BaKP in P-62m, #189 by r2SCAN, of the electrons alone, at long wavelengths -> RI 2.637, birefringence 0.044
AlCOSc in R-3m, #166 by PBEsol, of the electrons alone, at long wavelengths -> RI 2.997, birefringence 0.360
tetragonal CsN₃ by r2SCAN, of the electrons alone, at long wavelengths -> RI 1.595, birefringence 0.171
AlBiO₃ in P4mm, #99 by r2SCAN, of the electrons alone, at long wavelengths -> RI 2.287, birefringence 0.309
Na4Mg5Se5Cl4 in Pmmn by r2SCAN, of the electrons alone, at long wavelengths -> RI 2.003, birefringence 0.176
hexagonal MoTe₂ by r2SCAN, of the electrons alone, at long wavelengths -> RI 3.803, birefringence 1.616 [experimental value: refractive index = 4.84 (2H, at 1550 nm, in the basal plane, spectroscopic ellipsometry), size of the birefringence = 1.54 (roughly, negative, for light of 1,550 nm, by spectroscopic ellipsometry, on exfoliated multilayer flakes)]
BiCsO₉Re₂ in P-1, #2 by r2SCAN, of the electrons alone, at long wavelengths -> RI 1.774, birefringence 0.040
MgHg2ZnS4 in I-42m by r2SCAN, of the electrons alone, at long wavelengths -> RI 2.506, birefringence 0.019
Ag₂Br₄Sr in I4/mmm, #139 by r2SCAN, of the electrons alone -> RI 2.016, birefringence 0.016
CuS₃TlZr in Cmcm, #63 by r2SCAN, of the electrons alone, at long wavelengths -> RI 3.060, birefringence 0.469
O₄Sr₃ in Cm, #8 by r2SCAN, of the electrons alone, at long wavelengths -> RI 1.844, birefringence 0.078
BaF₆Zr in Cmme, #67 by r2SCAN, of the electrons alone, at long wavelengths -> RI 1.565, birefringence 0.020
InI in Cmcm by r2SCAN, of the electrons alone, at long wavelengths -> RI 2.864, birefringence 0.185
O₂RbSc in P6₃/mmc, #194 by r2SCAN, of the electrons alone, at long wavelengths -> RI 1.940, birefringence 0.120
Cd₂O₄Si in Fddd, #70 by r2SCAN, of the electrons alone, at long wavelengths -> RI 1.917, birefringence 0.073 [experimental value: size of the birefringence = 0.014 (at 589 nm)]
AgCl₄Cs₅ in R-3m, #166 by r2SCAN, of the electrons alone, at long wavelengths -> RI 1.675, birefringence 0.093